DFT results

PtFe (No. 221), fixed CoFe cell / r2SCAN meta-GGA / magnetic moment 1.67 Bohr magnetons per atom; vs experimental value: unstrained PtFe (P4/mmm): saturation moment per atom = 1.7 μB (magnetization)